Lu4C3 (I-43d, cubic) | r2SCAN | bulk elastic modulus: 100 GPa
CaIrSb (F-43m, cubic) | PBEsol | bulk elastic modulus: 94 GPa
YPd7As2 (I4/mmm) | r2SCAN | bulk elastic modulus: 144 GPa
CdSnO3 (Pnma, orthorhombic) | r2SCAN | bulk elastic modulus: 186 GPa [expt.: CdSnO3 (phase not stated): bulk modulus = 185 GPa]
YAgCd (P-62m) | PBEsol | bulk elastic modulus: 78 GPa
Lu3Nb2C5 (R-3m, rhombohedral) | r2SCAN | bulk elastic modulus: 202 GPa
TlEr2In3O9 (P63cm, hexagonal) | r2SCAN | bulk elastic modulus: 157 GPa
Ti3AlC (Pm-3m, cubic) | r2SCAN | bulk elastic modulus: 163 GPa [expt.: bulk modulus = 140.4 GPa (powder)]
RbSn2(PO4)3 (R-3c, rhombohedral) | r2SCAN | bulk elastic modulus: 130 GPa
CaHgOCl2 (P21/m, monoclinic) | r²SCAN+rVV10 | bulk elastic modulus: 34 GPa
YCu4Al8 (I4/mmm) | r2SCAN | bulk elastic modulus: 114 GPa
Sc4PbCBi (I4mm, tetragonal) | PBEsol | bulk elastic modulus: 79 GPa
Ho2ScTaO7 (Imma, orthorhombic) | r2SCAN | bulk elastic modulus: 184 GPa
Ga(NH3)H3 (R3m, rhombohedral) | r²SCAN+rVV10 | bulk elastic modulus: 11 GPa
TlTaO3 (Pm-3m, cubic) | r2SCAN | bulk elastic modulus: 209 GPa
KCO2F (P1, triclinic) | r2SCAN | bulk elastic modulus: 14 GPa
bcc Nb | r2SCAN | bulk elastic modulus: 176 GPa [expt.: bulk modulus = 163.78 GPa (298 K)]
Li2BaBr4 (I-42m, tetragonal) | r²SCAN+rVV10 | bulk elastic modulus: 22 GPa
Sr2I3Br (Pmc21) | r²SCAN+rVV10 | bulk elastic modulus: 21 GPa
Sc2Zr12Ni10Cu41 (P-6, hexagonal) | r2SCAN | bulk elastic modulus: 154 GPa
LaOS (Cmce, orthorhombic) | r2SCAN | bulk elastic modulus: 93 GPa
LiCuAl5 (P4/mmm, tetragonal) | r2SCAN | bulk elastic modulus: 82 GPa
Ca3N2 (R-3c, rhombohedral) | r2SCAN | bulk elastic modulus: 77 GPa
NaLiZnBr4 (I-4, tetragonal) | r²SCAN+rVV10 | bulk elastic modulus: 15 GPa
LiGaH4 (I-4, tetragonal) | r²SCAN+rVV10 | bulk elastic modulus: 7 GPa
rock-salt CsCl (Fm-3m) | r²SCAN+rVV10 | bulk elastic modulus: 16 GPa [expt.: CsCl (Pm-3m): bulk modulus = 18.2 GPa (295 K, average of room-temperature measurements in Landolt-Börnstein)]
LiCrHf2N4 (I-4m2, tetragonal) | r2SCAN | bulk elastic modulus: 222 GPa
Li3LuAs2 (P-3m1, trigonal) | r2SCAN | bulk elastic modulus: 60 GPa
NaLi(N3)2 (C2/m, monoclinic) | r²SCAN+rVV10 | bulk elastic modulus: 35 GPa
Zr2TiNbSb2 (P-4m2, tetragonal) | r2SCAN | bulk elastic modulus: 133 GPa